| Formula | Symmetry | System | Theory | Calculated lowest direct band-gap energy E_dir [eV] | measured |
|---|---|---|---|---|---|
| Cd2BeSeTe2 | P3m1 | - | HSE | 1.391 | - |
| Cd4GeSiO8 | P3m1 | - | GGA-PBEsol | 1.024 | - |
| HfTiZr2O8 | I-42m | - | GW (G0W0@PBE) | 5.454 | - |
| anatase titanium dioxide | - | - | GGA-PBEsol | 2.440 | smallest direct gap = 3.5 eV (anatase) |
| BiSbSeTe2 | - | ultrathin sheet | PBE0@PBE | 2.004 | - |
| KLaZr2O6 | P4/mmm | - | LDA | 3.163 | - |
| HfZrP2Cl2 | - | ultrathin sheet | HSE06@PBE | 2.819 | - |
| SiSn | P63mc | - | HSE06@PBE | 0.947 | - |
| cesium platinum iodide | Fm-3m | +0.8% biaxial strain in the (111) plane | HSE06@PBE | 1.330 | unstrained Cs2PtI6 (Fm-3m): optical gap = 1.3 eV (powder, UV-vis-NIR with integrating sphere) |
| CsAg3O2 | P-3m1 | +0.8% biaxial strain in the (0001) plane | HSE06@PBE | 2.652 | - |
| MgHg2Te3 | I-4m2 | -2.4% uniaxial strain along [110], other dimensions held | r²SCAN | 0.494 | - |
| zirconium diselenide | P42/nmc | - | GW (G0W0@PBE) | 1.036 | ZrSe2 (P-3m1): smallest direct gap = 1.61 eV |
| Sc8AlInN10 | P-1 | - | MS2 | 1.356 | - |
| W2MoSe6 | - | ultrathin sheet | GFN1-xTB (tight binding) | 1.735 | - |
| AlB2N3 | Cc | - | GLLB-SC | 6.172 | - |
| Al3NO3 | R-3m | -1% uniaxial strain along [0001] | AM05 | 4.174 | - |